DFT results

When Zr$_2$NbS$_3$Te$_3$ (P3m1) is calculated with PBEsol+DMFT, the maximum long-time d-shell magnetic moment in the paramagnetic phase is 0.340 Bohr magnetons, the max. d-shell μ$_{inst}$ is 1.763 Bohr magnetons and the ratio of the quasiparticle effective mass to the band mass is 1.153.

When trirutile-type MgTa$_2$O$_6$ (biaxially strained by -3% in the (001) plane) is calculated with DFT-r2SCAN, the theoretical direct band gap is 3.723 eV. Measurements on MgTa2O6 (P42/mnm) find an optical gap of 4.28 eV (at an unstated temperature, from the absorption edge in transmission, on a single crystal).